Calculated properties

With r2SCAN+rVV10, we obtain for Ba₂Ir₂SnSi (P4mm, tetragonal) a volume of 29.3 Å³ per atom.

Calculations on SrLaZn₃ (Cmcm, orthorhombic) with r2SCAN yield a volume of 25.8 Å³ per atom.

With r2SCAN+rVV10, we obtain for Ba₂CuGa (Cm, monoclinic) a volume of 37.3 Å³ per atom.

Calculations on Zr₂CuSi (P2₁/m, monoclinic) with r2SCAN yield a volume of 17.9 Å³ per atom.

Calculations on La₆RhBr₁₀ (P-1, triclinic) with r2SCAN+rVV10 yield a volume of 35.2 Å³ per atom.

With r2SCAN, we obtain for V₆NiRu₅ (Imm2, orthorhombic) a volume of 13.2 Å³ per atom.

With r2SCAN, we obtain for TiVPt₂ (P4/mmm, tetragonal) a volume of 14.8 Å³ per atom.

With r2SCAN+rVV10, we obtain for RbK2U2S7 (Cmcm) a volume of 28.9 Å³ per atom.

With r2SCAN+rVV10, we obtain for C₁₂H₁₄IN₆O₂S (P-1, triclinic) a volume of 10.5 Å³ per atom.

With HSE06+D3, we obtain for beta-FeSe (P4/nmm) (remark: D3 may have made this false; it relaxed far from the starting structure) a volume of 20.5 Å³ per atom. Measurements on it find a volume of 19.65 Å³/atom (293 K, diffraction).

Calculations on Rb6I5 (C2/m) with r2SCAN+rVV10 yield a volume of 52.8 Å³ per atom.

With r2SCAN, we obtain for Ba₂CeNpO₆ (Fm-3m, cubic) a volume of 17.5 Å³ per atom.

With r2SCAN+rVV10, we obtain for Ba4AsP (P4/mmm) a volume of 38.3 Å³ per atom.

Calculations on Ba₃NiO₄ (R-3, rhombohedral) with r2SCAN+U yield a volume of 18.5 Å³ per atom.

With r2SCAN+rVV10, we obtain for Ca₅P₃ (I4/mcm, tetragonal) a volume of 24.7 Å³ per atom.

With r2SCAN+rVV10, we obtain for Pu₂N₂F₇ (Cmmm, orthorhombic) a volume of 17.6 Å³ per atom.

With r2SCAN, we obtain for Sr₅Sn₂As (I4/mcm, tetragonal) a volume of 35.5 Å³ per atom.

Calculations on Ba₈AuIn₂ (C2/m, monoclinic) with r2SCAN yield a volume of 45.1 Å³ per atom.

With r2SCAN+rVV10, we obtain for Ba₁₀Bi₃Sb₃ (P-62m, hexagonal) a volume of 43.3 Å³ per atom.

With r2SCAN+U+rVV10, we obtain for Mo₂SbO₈ (C2/m, monoclinic) a volume of 12.5 Å³ per atom.

With r2SCAN, we obtain for Sr₃Fe(CN)₃ (P-3, trigonal) a volume of 17.8 Å³ per atom.

With r2SCAN+rVV10, we obtain for La₇ReCl₁₂ (R-3, rhombohedral) a volume of 32.9 Å³ per atom.

With r2SCAN+rVV10, we obtain for Ca4BiSe2 (Cmcm) a volume of 29.7 Å³ per atom.

Calculations on Rb₄UPu₃S₈ (R-3m, rhombohedral) with r2SCAN+rVV10 yield a volume of 28.4 Å³ per atom.